How well do first-principles methods describe Rb2B12H12 (Fm-3)?

Volume
- expt.: 12.28 Å³/atom (diffraction)
- calculated, r²SCAN: 12.26 Å³/atom